First-principles data

DFT-LDA run on hexagonal Fe2Hg9K [P6/mmm, hexagonal] finished: DOS near EF (about ±0.4 eV) = 0.855 states/eV per atom, degree of spin polarisation around EF = -58.76 %, largest local magnetic moment (spin contribution) = 2.749 μB
DFT (PBEsol) run on monoclinic C5Nb6, biaxially strained by +2.4% in the (001) plane, cell otherwise fixed finished: DOS near EF (about ±0.4 eV) = 0.360 states/eV per atom, mean in-plane stress σ∥ (positive = tensile) = 12.96 GPa
GFN1-xTB (tight binding) run on hexagonal Mo3ReS8 [P-6m2, hexagonal], (0001)-plane biaxial strain: +0.8% (remark: doubtful: it relaxed to a cell whose proportions differ from the given one's by over 8%) finished: DOS near EF (about ±0.4 eV) = 0.203 states/eV per atom, total energy per atom referenced to zero strain = 1.382 meV atom⁻¹, mean in-plane stress σ∥ (positive = tensile) = 1.515 GPa
r2SCAN meta-GGA run on HfZr3N4 [P-3m1], P-3m1 order with 25% unlike pairs finished: DOS near EF (about ±0.4 eV) = 0.251 states/eV per atom
r²SCAN+rVV10 run on trigonal Te3Ti2 [P-31c, trigonal], uniaxial [0001] strain of +1.6% finished: DOS near EF (about ±0.4 eV) = 0.751 states/eV per atom
r²SCAN+D3(BJ) run on WMoTe4 [P21/m], -2.4% uniaxial strain along [010] finished: DOS near EF (about ±0.4 eV) = 0.264 states/eV per atom, total energy per atom referenced to zero strain = 4.234 meV atom⁻¹, uniaxial stress (+ tensile, − compressive) = -2.212 GPa
DFT (PBE) run on monoclinic Cu5In3O4 [P2, monoclinic] (remark: doubtful) finished: DOS near EF (about ±0.4 eV) = 0.185 states/eV per atom
PW91 run on SrRuO3 [Imma] finished: DOS near EF (about ±0.4 eV) = 0.538 states/eV per atom, degree of spin polarisation around EF = -26.63 %, largest local magnetic moment (spin contribution) = 1.311 μB; vs measured: SrRuO3 (perovskite, Pnma): ordered moment = 1.4 μB (for Ru, neutron diffraction)
DFT (PBE) run on spinel FeCr2S4 [Fd-3m], at 2 GPa finished: DOS near EF (about ±0.4 eV) = 0.465 states/eV per atom, degree of spin polarisation around EF = 85.77 %, largest local magnetic moment (spin contribution) = 2.975 μB; vs measured: FeCr2S4 (Fd-3m) at ambient pressure: ordered moment = 4.2 μB (powder, for Fe, neutron diffraction)
DFT (PBEsol) run on TiSiGe [Pnma], on the lattice of TiNiGe finished: DOS near EF (about ±0.4 eV) = 0.392 states/eV per atom
revTPSS run on hexagonal Bi3Ca5 [P63/mcm, hexagonal], constrained to the Ba5Bi3 lattice (remark: doubtful) finished: DOS near EF (about ±0.4 eV) = 0.497 states/eV per atom
DFT (PBE) run on Ta5N6 [P63/mcm], +0.5% uniaxial strain along [11-20] (remark: doubtful) finished: DOS near EF (about ±0.4 eV) = 0.280 states/eV per atom